At the DFT-LDA level, anti-K2NiF4-type Ca₄P₂O shows a bulk modulus of 70 GPa.
At the GGA-PBEsol level, P₂S₅ in Fdd2, No. 43 shows an average volume per atom of 24.5 A^3/atom.
According to r²SCAN, Sr₂RuNbO₆ in I4/m, No. 87 (+1.5% biaxial strain in the (001) plane, other dimensions held) has an electronic DOS in a window of about ±0.2 eV centered on the Fermi energy of 0.300 states/eV per atom, a spin polarisation in the vicinity of the Fermi level of -99.88 % and a largest on-site spin moment of 0.627 Bohr magnetons.
According to PBE+D3(BJ), Sc2HgS2Te2 in R3m has a ΔH_f of -0.88 eV atom⁻¹.
According to PET-OMAD-S (machine-learned potential), Ge₃SSeTe in Cm, No. 8 (+1.6% uniaxial strain along [001]) has an average volume per atom of 23.3 A^3/atom.
At the GGA-PBEsol level, In₂Al₄PAs₅ in P3m1, No. 156 (+1.8% shear strain between [1-100] and [11-20]) shows an average nearest-neighbor distance of 2.652 angstrom, a d_min(Al–first shell) of 2.569 angstrom and a longest Al bond length in the first coordination shell of 3.242 angstrom.
According to LAK, Li₂TaNbSe₆ in R3, No. 146 has a calculated VBM–CBM gap of 0.65 eV.
According to DFT-LDA, Al₂Cu in P3̄m1, No. 164 (+2% biaxial strain in the (0001) plane) has a lowest q = 0 optical phonon frequency ν_opt (minus sign if imaginary) of 165.6 1/cm.
At the PBE+D3(BJ) level, MoVS₄ in P6̄m2, No. 187 (+2% uniaxial strain along [1-100]) shows an average transverse strain of -0.351 %.
According to GGA-PBEsol, a sheet of Bi2SSeTe (+1.5% biaxial strain in its plane) has an average nearest-neighbor distance of 2.891 angstrom, a distance between the outermost atomic planes of 7.013 angstrom, a d_min(Te–first shell) of 3.216 angstrom and a longest Te bond length in the first coordination shell of 3.217 angstrom.
At the PBE0 level, Ba₂TiSnO₆ in P4/mmm, No. 123 shows a calculated lowest direct bandgap of 4.184 eV.
At the GW (G₀W₀@PBEsol) level, rocksalt MgTe (+1% uniaxial strain along [111]) shows a calculated lowest direct bandgap of 3.127 eV. When unstrained MgTe (F-43m) is measured, the band gap is 3.5 eV (quoted in the Experimental column of Table 1).
At the TPSS level, cubic RbPbBr3 in Pm-3m shows an average volume per atom of 42.5 A^3/atom.
According to GGA-PBEsol, NiAs-type AlP in P6₃/mmc, No. 194 (+1% biaxial strain in the (0001) plane) (remark: without LO-TO splitting) has a highest Γ-point phonon frequency of 442 1/cm.
At the r²SCAN level, Cr₄Co₃AgO₁₂ in Im3̄, No. 204 shows a largest on-site spin moment of 2.650 Bohr magnetons.
At the GGA-PBE level, Mn₆RuPdN₂ in P4/mmm, No. 123 (+1.5% biaxial strain in the (001) plane) (remark: doubtful) shows an electronic DOS in a window of about ±0.2 eV centered on the Fermi energy of 0.781 states/eV per atom, a spin polarisation in the vicinity of the Fermi level of 14.51 %, a largest on-site spin moment of 2.866 Bohr magnetons, an elastic strain energy of 5.005 meV atom⁻¹ and a half-trace of the in-plane stress tensor (compression negative) of 4.229 GPa.
At the GGA-PBEsol level, Ti₃ZrO₈ in P4̄m2, No. 115 shows an average volume per atom of 10.0 A^3/atom.
According to rVV10, Ge₂InSbTe₅ in P3m1, No. 156 has a calculated VBM–CBM gap of 0.00 eV.
According to GGA-PBEsol, Mn3RhN in Pm-3m (remark: doubtful: a missing or small moment may come from starting with too little spin, or none) has an average volume per atom of 10.3 A^3/atom.
At the MACE-MPA-0 (machine-learned potential) level, SnSi₅ in Imm2, No. 44 shows a bulk modulus of 80 GPa.
At the DFT-LDA level, monoclinic AlNbO₄ in C2/m, No. 12 (remark: doubtful) shows an effective mass of electrons of 1.23 mₑ.
At the r²SCAN+D3(BJ) level, rhombohedral WS₂ (-0.75% biaxial strain in the (0001) plane) (remark: without LO-TO splitting) shows a highest Γ-point phonon frequency of 443 1/cm. When unstrained WS2 (P63/mmc) is measured, the highest zone-centre phonon is 438.3 cm⁻¹ (powder, 300 K, infrared reflectance).
At the optB88-vdW level, Ti₂SSe₃ in P3m1, No. 156 shows a bulk modulus of 40 GPa.
According to MEAM (force field), Co2Pd in P-3m1 has an average volume per atom of 12.5 A^3/atom.